Calculated properties

Calculations on G-phase Co16Hf6Si7 with r2SCAN meta-GGA yield a magnetic moment of 0.00 μ_B/atom.
Calculations on YbBrF in P4/nmm with DD-r2SCANH with spin-orbit coupling yield a theoretical bandgap energy of 3.56 eV.
With HSE06 hybrid DFT, we obtain for VO in P63/mmc a volume per atom of 9.8 Å³/atom. In the lab, VO (Fm-3m) shows a volume of 8.74 Å³/atom (diffraction).
With HSE06 hybrid DFT, we obtain for W2LuCsO8 in P-3m1 a volume per atom of 21.8 Å³/atom. Experimentally, W2LuCsO8 (P2/c) has a volume of 14.43 Å³/atom (diffraction).
Calculations on SnAg2Na2Te4 in C2/m with r2SCAN meta-GGA yield a volume per atom of 31.0 Å³/atom.
With r2SCAN meta-GGA, we obtain for ZnPt2V in I4/mmm a mass density of 14.58 g/cm^3, a cohesive energy per atom of 4.98 eV atom⁻¹ and a total DOS at the Fermi energy of 0.61 per eV per atom.
With r2SCAN meta-GGA, we obtain for ordered Ba1.5Sr0.5CaMoO6 in P-4m2 a mass density of 5.49 g/cm^3, an energy relative to competing phases of 18 meV atom⁻¹ and a cohesive energy per atom of 5.80 eV atom⁻¹.
Calculations on AgCl in R3m with r2SCAN meta-GGA yield a volume per atom of 23.2 Å³/atom. Measurements on AgCl (Fm-3m) find a volume of 21.33 Å³/atom (diffraction).
Calculations on Na2BaGeTe4 in I-42m with r2SCAN+rVV10 yield a heat of formation of -1.00 eV atom⁻¹.
With PBE0, we obtain for NbAcO4 in Cmc21 a theoretical bandgap energy of 5.15 eV.
With HSE06 hybrid DFT, we obtain for tetragonal BiOCl in P4/nmm a theoretical bandgap energy of 3.56 eV. Experiment gives it a band gap of 3.22 eV.
With HSEsol, we obtain for rhombohedral In2ZnS4 a magnetic moment of 0.00 μ_B/atom.
With r2SCAN meta-GGA, we obtain for MnSe2O6 in Pa-3 a heat of formation of -1.19 eV atom⁻¹.
Calculations on NiCr3As4 in Pmma with DFT (PBE) yield a volume per atom of 15.7 Å³/atom.
With r2SCAN meta-GGA, we obtain for Cu2UGe2 in I4/mmm a mass density of 9.91 g/cm^3, an energy relative to competing phases of -73 meV atom⁻¹, a cohesive energy per atom of 4.54 eV atom⁻¹ and a total DOS at the Fermi energy of 0.36 per eV per atom.
With PBE0, we obtain for Rb2HfF6 in I4/m a volume per atom of 23.5 Å³/atom. In experiments on Rb2HfF6 (P-3m1), the volume is 17.43 Å³/atom (diffraction).
Calculations on Ag4SiSe4 in P-43m with r2SCAN meta-GGA yield a volume per atom of 23.4 Å³/atom.
With DFT (PBE), we obtain for Na5KO3 in P21/m a compression modulus of 25 GPa.
Calculations on InZr8Sc in P21/m with r2SCAN meta-GGA yield a mass density of 6.37 g/cm^3, an energy relative to competing phases of 26 meV atom⁻¹, a cohesive energy per atom of 5.30 eV atom⁻¹ and a total DOS at the Fermi energy of 0.77 per eV per atom.
Calculations on LiNbO3-type TiNiO3 with r2SCAN+rVV10 yield a heat of formation of -2.52 eV atom⁻¹. Measurements on TiNiO3 (R-3) find a formation enthalpy of -1201 kJ/mol, or -2.4904 eV/atom (298 K).
Calculations on EuNaS2 in R-3m with r2SCAN meta-GGA yield a volume per atom of 23.8 Å³/atom.
Calculations on UZr2 in P-6m2 with r2SCAN meta-GGA yield a heat of formation of 0.15 eV atom⁻¹.
With r2SCAN meta-GGA, we obtain for MgBaAsF in P4/nmm a volume per atom of 23.2 Å³/atom.
With r2SCAN meta-GGA, we obtain for HfNbGaC in R3m a modulus of elasticity in shear of 91 GPa and an elastic modulus (E) of 231 GPa.